{"compound": "Co10Fe3Pd", "space_group": "P3m1", "method": "LDA", "remark": "doubtful: it includes the strain energy of another functional's geometry", "ΔEf [eV/atom]": 0.10}
{"compound": "Al2AsP", "space_group": "R3m", "system": "+1% strain along the [0001] axis, no transverse cell relaxation", "method": "HSE06@PBE", "computed Eg^dir [eV]": 2.998}
{"compound": "Cd4S3Te", "space_group": "P3m1", "method": "PET-MAD-S 1.6 (machine-learned potential)", "lowest optical phonon frequency at Γ (imaginary shown as negative) [cm⁻¹]": 28.37}
{"compound": "Ta2HfTiO8", "space_group": "Immm", "method": "PBE", "net spin moment [μ_B/atom]": 0.09}
{"compound": "O5TaV", "space_group": "P2_1/m", "method": "PET-OMAD-S+D3(BJ) (machine-learned potential)", "average volume per atom [Å3/atom]": 12.7, "experiment": "O5TaV (Pnma): volume 16.19 Å³/atom (diffraction)"}
{"compound": "Ba2MnSb4V", "space_group": "I-4m2", "system": "+3% biaxial strain in (001), no Poisson relaxation", "method": "PBEsol", "remark": "not the ground state; doubtful", "strain energy [meV/atom]": 14.30}
{"compound": "Ba2FeTaO6", "space_group": "P4/mmm", "system": "on the lattice of Ba2ScTaO6", "method": "PBEsol", "net spin moment [μ_B/atom]": 0.42}
{"compound": "MnNiTe2", "space_group": "R3m", "method": "LDA", "computed band-gap energy [eV]": 0.00}
{"compound": "CoFeMn2", "space_group": "F-43m", "system": "under biaxial strain of +2% in the (111) plane", "method": "PBE", "average volume per atom [Å3/atom]": 11.8}
{"compound": "MgO3Zn2", "space_group": "P2/m", "method": "rigid-ion Morse (force field)", "average volume per atom [Å3/atom]": 9.2}
{"compound": "CrMnO4", "space_group": "P2_1/m", "system": "+1.6% strain applied along the [001] axis", "method": "MACE-MPA-0 (machine-learned potential)", "strain energy [meV/atom]": 1.306, "uniaxial normal stress (compression negative) [GPa]": 2.505}
{"compound": "Sn4S5Se3", "space_group": "Cm", "method": "PET-OMAD-S (machine-learned potential)", "average volume per atom [Å3/atom]": 24.1}
{"compound": "Cu3Si", "space_group": "P-6m2", "method": "PBEsol", "ρ [g cm⁻³]": 7.639, "mean NN distance [angstrom]": 2.504, "length of lattice vector a [angstrom]": 2.612, "c-axis length [angstrom]": 8.046, "average of the 12 shortest interatomic distances from the Si site [angstrom]": 2.553}
{"compound": "BiLiO12V4", "space_group": "P-1", "system": "at 7.5 GPa", "method": "PBE0", "computed Eg^dir [eV]": 3.091}
{"compound": "rutile TaO2", "space_group": "P42/mnm", "system": "at 6 GPa", "method": "PBEsol", "average volume per atom [Å3/atom]": 11.4, "experiment": "TaO2 (I41/a) at ambient pressure: volume 11.31 Å³/atom (diffraction)"}
{"compound": "InN (indium mononitride)", "method": "PBEsol", "elastic constant C44 [GPa]": 47.86, "Poisson's ratio (Voigt–Reuss–Hill average)": 0.323, "HV (empirical estimate) [GPa]": 8.172, "polycrystalline P-wave velocity [km/s]": 5.480, "vt (polycrystal) [km/s]": 2.800, "elastic Debye temperature θD [K]": 374.6, "experiment": "Vickers hardness 11.2 GPa, Debye temperature 660 K (298 K); InN (P63mc): C44 55 GPa (film, grazing-incidence inelastic x-ray scattering)"}